Simulation summary

r2SCAN predicts that zinc-blende MnTe (biaxially strained by +0.75% in the (111) plane) has a mean atomic volume of 32.7 Å3/atom. Experimentally, unstrained MnTe (P63/mmc) has a volume of 25.20 Å³/atom (diffraction).
r2SCAN gives Mg4HgPbSe4Te2 in Cm a mean atomic volume of 30.7 Å3/atom.
r2SCAN+D3(BJ) gives Mo10B4AsP in I422, #97 (ε_[100] = -1%, uniaxial) a mean atomic volume of 12.4 Å3/atom.
PBEsol gives Zr5Te4 in I4/m, #87 (biaxially strained by -4.5% in the (001) plane) a mean atomic volume of 22.9 Å3/atom. When unstrained Zr5Te4 (I4/m) is measured, the volume is 24.74 Å³/atom (293 K, diffraction).
r2SCAN predicts that Ta6PdSn in P3, #143 has a mean atomic volume of 17.9 Å3/atom.
PBEsol predicts that PtGeO in Pca21, #29 has a mean atomic volume of 13.7 Å3/atom.
rVV10 predicts that C3H9ClSi in P21/m, #11 (under an applied pressure of 8 GPa) has a mean atomic volume of 7.9 Å3/atom. Experimentally, C3H9ClSi (P21/m) at ambient pressure has a volume of 11.72 Å³/atom (157 K, diffraction).
r2SCAN+rVV10 gives Sn4H8N2S2 in C2/c a mean atomic volume of 16.3 Å3/atom.
r2SCAN gives Li3ClI2 in Imm2, #44 a mean atomic volume of 28.1 Å3/atom.
r2SCAN predicts that Cu3TeF8 in C222, #21 has a mean atomic volume of 15.0 Å3/atom.
PET-OMAD-S (machine-learned potential) gives SrMg2Hg6 in Immm, #71 (biaxially strained by +2.4% in the (001) plane) (remark: doubtful: it relaxed to a cell whose proportions differ from the given one's by over 8%) a mean atomic volume of 24.2 Å3/atom.
PBEsol predicts that HfMnIr in Imma, #74 has a mean atomic volume of 15.2 Å3/atom.
LDA predicts that WMo4Si3 in I4/mcm, #140 has a mean atomic volume of 13.9 Å3/atom.
r2SCAN+D3(BJ) gives SbSe2 in C2/m a mean atomic volume of 28.2 Å3/atom.
r2SCAN predicts that Ti3MoSi4 in Pmmm, #47 (biaxially strained by +1.5% in the (001) plane) has a mean atomic volume of 14.6 Å3/atom.
PET-MAD-S 1.6 (machine-learned potential) gives InAlBAs3 in Pm, #6 (56% unlike-species pairs, Pm ordering) a mean atomic volume of 21.1 Å3/atom.
HSE06 gives C4H7BrClNS2 in Cc a mean atomic volume of 14.9 Å3/atom.
PBEsol+U predicts that MgNiSn2O6 in R3 (no spin) has a mean atomic volume of 11.1 Å3/atom.
PET-OMat-S (machine-learned potential) predicts that Ag2AuCu5 in Amm2 (at 5 GPa) has a mean atomic volume of 13.6 Å3/atom.
r2SCAN predicts that Hf3NbCN3 in Amm2, #38 (biaxially strained by -0.5% in the (001) plane) has a mean atomic volume of 11.5 Å3/atom.
r2SCAN gives Ag5Zn2 in I4/mmm, #139 a mean atomic volume of 16.3 Å3/atom.
PBEsol predicts that Ti4Ir2Co4NiPtAl4 in I-42m, #121 (ε_[001] = +2%, uniaxial) has a mean atomic volume of 13.0 Å3/atom.
LDA gives VAu in P4/mmm, #123 (remark: not the ground state; doubtful) a mean atomic volume of 14.5 Å3/atom.
HSE06 gives ordered NiWSi1.5Ge0.5 in P4mm, #99 a mean atomic volume of 13.0 Å3/atom.
PBEsol gives Ni7Pt in P4/mmm a mean atomic volume of 11.0 Å3/atom.
PET-OMat-S+D3(BJ) (machine-learned potential) predicts that C2H9N4O4P in Cc, #9 has a mean atomic volume of 9.0 Å3/atom. In experiments on C2H9N4O4P (Cc), the volume is 9.31 Å³/atom (293 K, diffraction).
r2SCAN predicts that YLuO3 in Pnma, #62 has a mean atomic volume of 13.5 Å3/atom.
SevenNet-0 (machine-learned potential) gives CsGaCl3 in Fm-3m, #225 a mean atomic volume of 29.8 Å3/atom.
PBEsol predicts that Sn7S2Se2Te3 in C2/m, #12 (ε_[100] = +1.5%, uniaxial) has a mean atomic volume of 27.8 Å3/atom.
PBEsol gives ZnNiPd6 in P4/mmm, #123 a mean atomic volume of 13.9 Å3/atom.
SevenNet-l3i5 (machine-learned potential) predicts that Cr2Co3Ir3 in Fmmm, #69 has a mean atomic volume of 12.4 Å3/atom.
PET-OMat-S (machine-learned potential) gives UAg2Si2 in P4/nmm, #129 a mean atomic volume of 19.0 Å3/atom.